Computed values

With PET-OMat-S (machine-learned potential), we obtain for D019 Ti₃Sn (strained +4.5% in shear between [11-20] and [0001]) an elastic strain energy of 3.005 meV per atom and a shear stress τ of 1.296 GPa. With DFT (PBEsol), we obtain for YInN₂ [R-3m] a hole conductivity effective mass (directional harmonic mean) of 0.605 mₑ. With rSCAN, we obtain for Au₃Ni [Pm-3m] (lattice fixed to that of Pt₃Ni) (remark: doubtful) a net spin moment of 0.02 Bohr magnetons per atom. With LAK, we obtain for Li2GeTeO6 [R3] (+2% biaxial strain in the (0001) plane) a cell volume per atom of 9.8 A^3/atom. With PET-OMat-S (machine-learned potential), we obtain for ordered In₀.₅Al₀.₅N [Cm] an enthalpy of formation of -0.62 eV/atom. With DFT (PBEsol), we obtain for Ba₂SmPaO₆ [Fm-3m] a net spin moment of 0.50 Bohr magnetons per atom. With SevenNet-0 (machine-learned potential), we obtain for Li2O [Pn-3m] (remark: without LO-TO splitting) a highest-frequency Γ mode without LO–TO splitting of 728 cm⁻¹. As measured, Li2O (antifluorite, Fm-3m) has a highest zone-centre phonon of 520 cm⁻¹ (powder, Raman spectroscopy). With DFT-LDA, we obtain for HfSnO4 [P-3m1] (+2% biaxial strain in the (0001) plane) a cell volume per atom of 13.2 A^3/atom. Calculations on bcc sodium with r2SCAN meta-GGA yield a DOS within ~0.2 eV of E_F of 0.443 states/eV per atom, a mean Fermi velocity ⟨v_F⟩ of 11.20 10⁵ m/s, a Hill-averaged shear modulus G_H of 2.81 GPa, a Young's modulus (Voigt–Reuss–Hill average) of 7.50 GPa, an elastic stiffness coefficient c11 of 8.62 GPa and an elastic stiffness coefficient c12 of 7.11 GPa. When Na (Im-3m) is measured, the shear modulus is 2.53 GPa (bcc, 298 K), the Young's modulus is 6.8 GPa (bcc, 298 K), the C11 is 7.4 GPa (bcc, single crystal, 300 K, adiabatic) and the C12 is 6.22 GPa (single crystal, 299 K, low reliability). Calculations on AgCu2Br3 [I-4m2] with HSE06 hybrid DFT yield a computed min. direct gap of 2.008 eV. Calculations on 1T-titanium diselenide (under biaxial strain of -2.4% in the (0001) plane) with DFT-LDA yield a softest optical mode frequency at q = 0 (negative if unstable) of 144.6 cm⁻¹. With MS2, we obtain for a two-dimensional crystal of iron(II) telluride a net spin moment of 0.96 Bohr magnetons per atom. Calculations on HfZrTi₂S₈ [Cmm2] (under biaxial strain of +2% in the (001) plane) with MACE-MPA-0 (machine-learned potential) yield a cell volume per atom of 21.9 A^3/atom. With DFT-LDA, we obtain for HfZr2TiN4 [Pmm2] (Pmm2 order with 62% unlike pairs) a DOS within ~0.4 eV of E_F of 0.306 states/eV per atom. With DFT (PBEsol), we obtain for a two-dimensional crystal of ordered In₀.₅Ga₀.₅Se (uniaxial strain of +3.2% parallel to the shortest primitive vector) an in-plane transverse strain of -0.873 %. Calculations on CuBi₂TiO₆ [P4mm] with PBE+D3(BJ) yield a cell volume per atom of 13.3 A^3/atom.